Simulation summary

[DFT (PBE)] Ni: stiffness matrix element C12 = 157.4 GPa, stiffness matrix element C44 = 129.1 GPa, largest local magnetic moment (spin contribution) = 0.657 Bohr magnetons, Poisson's ratio ν_H in the Hill approximation = 0.295, polycrystalline longitudinal elastic wave velocity v_l = 5.971 km/s, polycrystalline transverse sound velocity = 3.220 km/s; vs experiment: C12 147.3 GPa (single crystal, 293 K, adiabatic), C44 125 GPa (cubic, single crystal, 298 K), ordered moment 0.6 μB (for Ni, reduced to saturation at 0 K), Poisson's ratio 0.31 (fcc, 298 K), longitudinal speed of sound 5630 m/s (from measured elastic properties), transverse speed of sound 3000 m/s (298 K)
[r2SCAN meta-GGA] Co [Fm-3m]: stiffness matrix element C12 = 178.1 GPa, stiffness matrix element C44 = 171.6 GPa, largest local magnetic moment (spin contribution) = 1.871 Bohr magnetons, Poisson's ratio ν_H in the Hill approximation = 0.280, polycrystalline longitudinal elastic wave velocity v_l = 6.363 km/s, polycrystalline transverse sound velocity = 3.516 km/s; vs experiment: C12 160 GPa (298 K), C44 92 GPa (298 K), Poisson's ratio 0.337 (β (fcc), 298 K); Co (P63/mmc): longitudinal speed of sound 5.73 km/s (298 K), transverse speed of sound 3000 m/s; Co (cubic close-packed (fcc), nanocrystalline, Fm-3m): ordered moment 1.8 μB (film, 21.6 nm, for Co, 300 K, SQUID magnetometry)
[DFT (PBEsol)] bcc Fe: stiffness matrix element C12 = 172.8 GPa, stiffness matrix element C44 = 125.5 GPa, largest local magnetic moment (spin contribution) = 2.082 Bohr magnetons, Poisson's ratio ν_H in the Hill approximation = 0.300, polycrystalline longitudinal elastic wave velocity v_l = 6.492 km/s, polycrystalline transverse sound velocity = 3.467 km/s; vs experiment: C12 146.5 GPa (bcc, extrapolated to 0 K), C44 117 GPa (single crystal, 298 K), ordered moment 2.2 μB (for Fe, by neutron scattering), Poisson's ratio 0.29 (Armco iron), longitudinal speed of sound 5950 m/s (298 K, electrolytic iron), transverse speed of sound 3220 m/s